We ran PBE+D3 on brucite (magnesium hydroxide) and found that its stiffness matrix element C33 is 74.4 GPa, its stiffness matrix element C44 is 28.8 GPa and its stiffness matrix element C66 is 58.8 GPa. In the lab, it shows a C33 of 46.3 GPa (brucite, trigonal, single crystal, 300 K, Brillouin scattering) and a C44 of 21.7 GPa (brucite, trigonal, single crystal, 300 K, Brillouin scattering).